Computed values

BaPdSiGe₂ in I4mm, no. 107, biaxially strained by +2% in the (100) plane / MACE-MPA-0 (machine-learned potential) (remark: without LO-TO splitting) / top zone-centre optical mode 243 1/cm
A15 V₃Si in Pm3̄n, no. 223, uniaxial strain ε = +1.6% along [111] / MACE-MPA-0 (machine-learned potential) (remark: without LO-TO splitting) / top zone-centre optical mode 303 1/cm
InAs in P4/nmm / r2SCAN+D3(BJ) (remark: without LO-TO splitting) / top zone-centre optical mode 192 1/cm; vs measured: InAs (F-43m): highest zone-centre phonon 221.8 cm⁻¹ (polycrystal, 295 K, micro-Raman)
NbRh₂Al₃ in P4/mmm, no. 123 / DFT (LDA) (remark: without LO-TO splitting) / top zone-centre optical mode 405 1/cm
InAl₂P₂As in Imm2, no. 44 / DFT (PBEsol) (remark: without LO-TO splitting) / top zone-centre optical mode 429 1/cm
AgCuZnSiSe₄ in I4̄, no. 82, biaxially strained by +0.5% in the (100) plane / hybrid DFT (HSE06) (remark: without LO-TO splitting) / top zone-centre optical mode 415 1/cm
Ba₂SrO₃ in Cmcm, no. 63, at 6 GPa / DFT (r2SCAN) (remark: without LO-TO splitting) / top zone-centre optical mode 483 1/cm
CuAuIn₂ in P4/mmm, no. 123, at 10 GPa / DFT (r2SCAN) (remark: without LO-TO splitting) / top zone-centre optical mode 229 1/cm
SrNiZn₂ in R3m, no. 160, lattice fixed to that of SrNiCu₂ / PET-OMat-S (machine-learned potential) (remark: without LO-TO splitting) / top zone-centre optical mode 254 1/cm
PbHg₄S₃Se₂ in C2/m, no. 12 / PET-OMat-S (machine-learned potential) (remark: without LO-TO splitting) / top zone-centre optical mode 191 1/cm
LiNiBr₄ in I4̄, no. 82 / hybrid DFT (HSE06) (remark: not the ground state; without LO-TO splitting) / top zone-centre optical mode 294 1/cm
BaAl₂O₄ in C2, no. 5, uniaxially strained by -3.6% along [001], zero transverse strain / DFT (PBEsol) (remark: without LO-TO splitting) / top zone-centre optical mode 939 1/cm
AlRh₆Si₄ in P6̄m2, no. 187 / DFT (PBEsol) (remark: without LO-TO splitting) / top zone-centre optical mode 456 1/cm
SrYIn₄ in I4̄m2, no. 119 / DFT (r2SCAN) (remark: without LO-TO splitting) / top zone-centre optical mode 201 1/cm
Na2BiOF5 in I4mm / SevenNet-0 (machine-learned potential) (remark: without LO-TO splitting) / top zone-centre optical mode 621 1/cm
ordered In₀.₄Al₀.₆P in I4̄m2, no. 119 / hybrid DFT (HSE06) (remark: without LO-TO splitting) / top zone-centre optical mode 456 1/cm